{"compound": "RbP4O6Br", "space_group": "P6/mmm", "method": "r²SCAN+rVV10", "ρ_calc [g cm⁻³]": 3.39, "energy above the lowest-energy combination of other phases [meV atom⁻¹]": 135, "E_coh per atom [eV per atom]": 4.51}
{"compound": "rutile ZnF2", "space_group": "P4_2/mnm", "method": "DFT-r2SCAN", "fraction of the phonon thermal conductivity carried by interband tunneling at 300 K (r2SCAN BTE) [%]": 5, "κph anisotropy ratio (max/min, 300 K, r2SCAN-BTE)": 1.32, "smallest eigenvalue of the κL tensor at 300 K (r2SCAN-BTE) [W/m·K]": 7.02, "mean relative phonon linewidth at 300 K (BTE, r2SCAN) [%]": 3.2, "lattice thermal conductivity along the most conductive direction at 300 K (BTE, r2SCAN) [W/m·K]": 9.26, "κ-weighted median phonon MFP (r2SCAN, BTE, 300 K) [nm]": 12.1}
{"compound": "Pb(SCN)2", "space_group": "C2/c", "expt.": "density = 3.82 g/cm³ (given as specific gravity)", "method": "r²SCAN+rVV10", "ρ_calc [g cm⁻³]": 4.18, "energy above the lowest-energy combination of other phases [meV atom⁻¹]": 250, "E_coh per atom [eV per atom]": 4.85}
{"compound": "BaTl2Br4", "space_group": "Pmmn", "method": "r²SCAN+rVV10", "minimum energy separation to the next conduction band for states near the CBM [eV]": 0.31, "minimum splitting between the top two valence bands near the VBM [eV]": 0.00, "hole effective mass averaged in the layer plane [m₀]": 0.59}
{"compound": "Ti6CuAl", "space_group": "Pm-3", "method": "DFT-r2SCAN", "atomic volume [Å^3/atom]": 16.0}
{"compound": "AlBaSi", "space_group": "P6_3/mmc", "method": "DFT-r2SCAN", "magnetization M [μB/atom]": 0.00}
{"compound": "Zn2SeCl2", "space_group": "P-4m2", "method": "r²SCAN+rVV10", "magnetization M [μB/atom]": 0.00}
{"compound": "CuS", "space_group": "F-43m", "expt.": "CuS (P63/mmc): volume = 16.97 Å³/atom (diffraction)", "method": "PBEsol, at 300 K with vibrations", "finite-temperature volume V at 300 K (DFT-PBEsol, vibrations included) [Å^3/atom]": 16.94}